DFT results

rhombohedral Ni<sub>3</sub>Pt (space group No. 166) by EAM (force field) => volume 12 Å3/atom
wurtzite BN, -3% strain along [11-20], no Poisson relaxation by non-SCC DFTB (tight binding) => strain energy 13.60 meV/atom, tension-positive uniaxial stress -23.93 GPa
monoclinic PdCrO<sub>3</sub> (space group No. 15) by r2SCAN => net spin moment 0.4 μ_B/atom
sapphire (Al<sub>2</sub>O<sub>3</sub>), under biaxial strain of -3.6% in the (0001) plane by PBE => unit-cell parameter a 4.635 Å, unit-cell edge length c 13.35 Å, theoretical density 4.090 g cm⁻³, average nearest-neighbor distance 1.835 Å, shortest O–X distance (X in the first shell) 1.835 Å, distance from oxygen to the furthest atom in its first coordination sphere 1.957 Å [measured: unstrained Al2O3 (corundum, R-3c): density = 3.99 g/cm³ (ruby); unstrained Al2O3 (sapphire, R-3c): a = 4.758 Å]
trigonal HfPtS<sub>4</sub> (space group No. 156), lattice fixed to that of HfSnS<sub>4</sub> by r2SCAN+D3(BJ) => elastic stiffness c33 10.15 GPa, elastic stiffness c44 4.98 GPa, ν<sub>H</sub> 0.180
monoclinic ZrTi<sub>3</sub>O<sub>8</sub> (space group No. 8), under biaxial strain of +2% in the (010) plane by PBEsol => distance from titanium to the furthest atom in its first coordination sphere 2.154 Å, strain along the (010) plane normal -1.633 %
monoclinic Na<sub>6</sub>ZnSn<sub>2</sub> (space group No. 12) by optB88-vdW => density of states within about 0.2 eV of the Fermi energy 0.106 states/eV per atom
NaCl-type CsI, under biaxial strain of -1.5% in the (001) plane by PBEsol => theoretical density 3.969 g cm⁻³, average nearest-neighbor distance 3.765 Å, shortest Cs–X distance (X in the first shell) 3.765 Å, distance from cesium to the furthest atom in its first coordination sphere 3.834 Å, strain along the (001) plane normal 0.316 % [measured: unstrained CsI (CsCl structure, Pm-3m): density = 4.52 g/cm³ (295 K)]
rutile GeO<sub>2</sub> (space group No. 136) by PBE => volume 10 Å3/atom [measured: volume = 9.21 Å³/atom (diffraction)]
Rb2NiF6 (space group Fm-3m), on the lattice of Cs2NiF6 by PBEsol => average nearest-neighbor distance 2.097 Å, average nearest-neighbor distance at the 12-coordinate Rb site 3.152 Å
orthorhombic SnBr<sub>2</sub> (space group No. 62), (001)-plane biaxial strain: -3.6%, cell clamped out of plane by vdW-DF-C09 (remark: doubtful) => hole conductivity effective mass (directional harmonic mean) 0.504 m0
tetragonal Fe<sub>3</sub>Co<sub>2</sub>Pd (space group No. 123) by RPBE (remark: doubtful: it includes the strain energy of another functional's geometry) => heat of formation -0.1 eV per atom
Ca3CTe (space group Pm-3m) by PBEsol+D3(BJ) => heat of formation -0.6 eV per atom
monoclinic Ag<sub>2</sub>Nb<sub>4</sub>O<sub>11</sub> (space group No. 12) by r2SCAN+rVV10 => heat of formation -2.4 eV per atom
Mo5B2Si (space group I4/mcm), at 10 GPa by WC => density of states within about 0.4 eV of the Fermi energy 0.590 states/eV per atom
monoclinic Sn<sub>6</sub>SSe<sub>2</sub>Te<sub>3</sub> (space group No. 12), under biaxial strain of +2% in the (001) plane by LDA => volume 28 Å3/atom
orthorhombic Sr<sub>4</sub>FeNbO<sub>8</sub> (space group No. 65) by PBE+U => volume 15 Å3/atom
RbCuAlN2 (space group P-4m2), -1% biaxial strain in the (001) plane by MACE-MPA-0 (machine-learned potential) => strain energy 1.253 meV/atom, half-trace of the in-plane stress tensor (compression negative) -1.236 GPa
orthorhombic SnWO<sub>5</sub> (space group No. 31), under biaxial strain of -4.5% in the (010) plane by PBEsol => computed energy gap 1.0 eV
trigonal Te (space group No. 152), at p = 4 GPa by PBEsol => volume 29 Å3/atom [measured: Te (P3121) at ambient pressure: volume = 34.00 Å³/atom (diffraction)]
18H-SiC, under biaxial strain of -2% in the (11-20) plane by PET-MAD-S 1.6 (machine-learned potential) => volume 10 Å3/atom [measured: unstrained SiC (R3m): volume = 10.33 Å³/atom (diffraction)]
tetragonal La<sub>2</sub>YAlO<sub>6</sub> (space group No. 123) by LDA (remark: doubtful: it includes the strain energy of another functional's geometry) => heat of formation -3.4 eV per atom
α-CsPbBr<sub>3</sub> by MACE-MPA-0 (machine-learned potential) => volume 43 Å3/atom [measured: volume = 40.45 Å³/atom (diffraction)]
tetragonal CdBeTiPb<sub>2</sub> (space group No. 129) by WC => spin polarisation in the vicinity of the Fermi level -15.45 %, maximum local spin moment 0.419 Bohr magnetons
body-centered tetragonal In by PBEsol (remark: doubtful) => volume 26 Å3/atom [measured: volume = 26.14 Å³/atom (diffraction)]
trigonal Mg<sub>3</sub>Zn<sub>2</sub>CdS<sub>3</sub>Se<sub>3</sub> (space group No. 157), +1.2% uniaxial strain parallel to [0001] by PET-OMAD-S (machine-learned potential) => volume 24 Å3/atom
orthorhombic FeBi (space group No. 63) by MACE-MPA-0 (machine-learned potential) (remark: not the ground state; doubtful: it relaxed to a cell whose proportions differ from the given one's by over 8%) => volume 21 Å3/atom
SnZnO2 (space group P4mm) by PBE+D3(BJ) => volume 17 Å3/atom
orthorhombic GeRuSe<sub>4</sub> (space group No. 65), at p = 2 GPa by PBE => unit-cell parameter a 8.198 Å, cell parameter along the b axis 8.183 Å, unit-cell edge length c 3.926 Å, theoretical density 6.173 g cm⁻³, average nearest-neighbor distance 2.488 Å, shortest Ru–X distance (X in the first shell) 2.472 Å
hexagonal CuCoS<sub>2</sub> (space group No. 187) by LDA => density of states within about 0.4 eV of the Fermi energy 0.855 states/eV per atom, spin polarisation in the vicinity of the Fermi level -38.61 %, maximum local spin moment 1.493 Bohr magnetons
cubic ZrO<sub>2</sub> (space group No. 225) by PBE0@PBE => computed energy gap 6.0 eV [measured: band gap = 5.8 eV (cubic fluorite, indirect)]
Sr2PbTiO6 (space group P4mm) by PBEsol => volume 14 Å3/atom